First-principles data

crystal; functional; E_f [eV per atom]; measured
sinoite (Si2ON2); BLYP; -1.6; formation enthalpy -925 kJ/mol (sinoite, 298.15 K)
C14 NbFe2; revTPSS; -0.1; formation enthalpy -0.141 eV/atom (C14 Laves (MgZn2 type), drop solution calorimetry)